DFT results

ScBN$_2$ in P3m1, under an applied pressure of 4 GPa by GGA-PBEsol => frequency of the lowest Γ-point optical mode (negative values denote imaginary frequencies) 189.6 cm-1, mean high-frequency relative permittivity 7.905
B$_2$NP in P-6m2 by GFN1-xTB (tight binding) (remark: doubtful: it relaxed to a cell whose proportions differ from the given one's by over 8%) => G$_{VRH}$ 18.17 GPa, Hill-averaged Young's modulus 51.60 GPa, C11 402.7 GPa, C12 392.1 GPa, C13 12.02 GPa, C33 30.90 GPa
ordered Sn$_{0.75}$Si$_{0.25}$O$_2$ in P2/m, under an applied pressure of 10 GPa by r²SCAN => electron band mass 0.27 m_e
MnFe$_2$PtPd$_8$ in Pmm2 by r²SCAN => mean density of states in a window of roughly ±0.4 eV centred on E$_F$ 0.602 states/eV per atom, spin polarisation of the electronic states near the Fermi level -32.28 %, maximum local spin moment 4.085 Bohr magnetons
AgCuIn$_2$ in P4mm by rev-vdW-DF2 => ΔH$_f$ 0.1 eV/atom
AlTaO$_4$ in I4$_1$md, -1.5% isotropic strain within the (001) plane by PET-OMat-S (machine-learned potential) => E(ε) − E(0) 5.640 meV atom⁻¹, mean biaxial stress (tension positive) -5.751 GPa
Li$_4$CaN$_2$ in I4$_1$/amd by SevenNet-l3i5 (machine-learned potential) => atomic volume 13 Å^3/atom
NbMoS$_4$ in P-6m2, -0.5% [11-20] uniaxial strain by GFN1-xTB (tight binding) => atomic volume 17 Å^3/atom
ordered Rb$_{0.5}$Li$_{0.5}$Ti$_2$O$_4$ in F-43m by MACE-MPA-0 (machine-learned potential) => frequency of the lowest Γ-point optical mode (negative values denote imaginary frequencies) 112.2 cm-1
BiSbTe3, sheet by r²SCAN+D4 (remark: doubtful) => ionization energy 5.3 eV
InGaN2 in Cm by GGA-PBEsol => frequency of the lowest Γ-point optical mode (negative values denote imaginary frequencies) 87.53 cm-1
Pt3NiGeSi3 in Pm, +2% uniaxial strain along [001] by r²SCAN => d$_{max}$ from Ge to its first coordination shell 2.681 Å, average lateral strain -0.629 %
ordered Ga$_{1.5}$Al$_{0.5}$O$_3$ in Cm by GFN1-xTB (tight binding) => atomic volume 11 Å^3/atom
ordered HfGe$_{0.5}$Si$_{0.5}$O$_4$ in Cmm2 by GGA-PBEsol => density 7.753 g/cm3, mean nearest-neighbour distance 1.872 Å, a 6.422 Å, b-axis lattice constant 6.466 Å, lattice constant c 6.042 Å, mean bond length between the Hf site and its 6 nearest neighbours 2.062 Å
B$_2$NAs in P3m1 by LAK (remark: doubtful) => mean density of states in a window of roughly ±0.4 eV centred on E$_F$ 0.175 states/eV per atom
W$_4$CrN$_5$ in I4/m, under an applied pressure of 3 GPa by vdW-DF2 (remark: doubtful) => spin polarisation of the electronic states near the Fermi level 20.51 %
SnReS$_2$Te$_2$ in P-6m2 by PBE+D3(BJ) => mean density of states in a window of roughly ±0.2 eV centred on E$_F$ 0.701 states/eV per atom
Sc$_2$ZnSnO$_6$ in P-6m2 by PET-OMat-S (machine-learned potential) => atomic volume 12 Å^3/atom
wurtzite ZnSe, +2% isotropic strain within the (0001) plane by GGA-PBE => a 4.131 Å, lattice constant c 6.580 Å, density 4.930 g/cm3, mean nearest-neighbour distance 2.493 Å, shortest bond length from Zn to its first coordination sphere 2.493 Å, d$_{max}$ from Zn to its first coordination shell 2.515 Å; vs experiment: unstrained ZnSe (wurtzite, P63mc): a = 4.003, c = 6.54 Å, density 5.266 g/cm³
YSc2In3N6 in Cm, +2.4% biaxial strain in the (001) plane, other dimensions held by MACE-MPA-0 (machine-learned potential) => E(ε) − E(0) 15.88 meV atom⁻¹, mean biaxial stress (tension positive) 7.738 GPa
ordered CdSe$_{0.2}$Te$_{0.8}$ in R3m, -0.8% isotropic strain within the (0001) plane by GGA-PBE => E(ε) − E(0) 0.968 meV atom⁻¹, mean biaxial stress (tension positive) -0.539 GPa
BaPbNb$_2$O$_6$ in P4/mmm, P4/mmm chemical order, 33% hetero-pairs by GGA-PBE => mean density of states in a window of roughly ±0.4 eV centred on E$_F$ 0.295 states/eV per atom
ordered Sc$_{0.5}$Al$_{0.5}$N in P3m1, under an applied pressure of 15 GPa by PBE0 => calculated E$_{gap}$ 3.7 eV
double perovskite Ba2CoO6W, -0.75% biaxial strain parallel to (001) by GGA-PBE => magnetic moment per atom 0.3 μB/atom; vs experiment: unstrained Ba2CoO6W (Fm-3m): saturation moment per atom 0.21 μB (in a saturating field, 1.6 K, pulsed-field magnetization)
SnSi$_5$Ge$_6$ in P3m1 by GFN1-xTB (tight binding) => G$_{VRH}$ 33.31 GPa, Hill-averaged Young's modulus 86.61 GPa, C11 119.5 GPa, C12 49.91 GPa, C13 44.13 GPa, C33 134.3 GPa
α-MnTe, keeping the CrTe lattice by GGA-PBE => magnetic moment per atom 2.1 μB/atom
Ti6ZnSn in P-6m2, +0.5% biaxial strain in the (11-20) plane by HSE => calculated E$_{gap}$ 0.0 eV
A-type Y$_2$O$_3$ by HSE06@PBE => calculated lowest direct bandgap 6.077 eV; vs experiment: Y2O3 (Ia-3): band gap 5.6 eV (approximate)
A7 Sb, under an applied pressure of 0.5 GPa by GGA-PBE (remark: without LO-TO splitting) => highest Γ-point phonon frequency 142 cm-1; vs experiment: Sb (rhombohedral beta-phase (grey arsenic type), R-3m) at ambient pressure: highest zone-centre phonon 149.2 cm⁻¹ (Raman spectroscopy)
Ge5SiN8 in Pm, -2% biaxial strain in the (100) plane by PBE+D3(BJ) => calculated lowest direct bandgap 2.790 eV
InLiO in P4/mmm, +1.5% isotropic strain within the (001) plane by r²SCAN => frequency of the lowest Γ-point optical mode (negative values denote imaginary frequencies) 76.15 cm-1
Pb$_2$SnTiO$_6$ in Pmm2 by SevenNet-0 (machine-learned potential) => frequency of the lowest Γ-point optical mode (negative values denote imaginary frequencies) -27.22 cm-1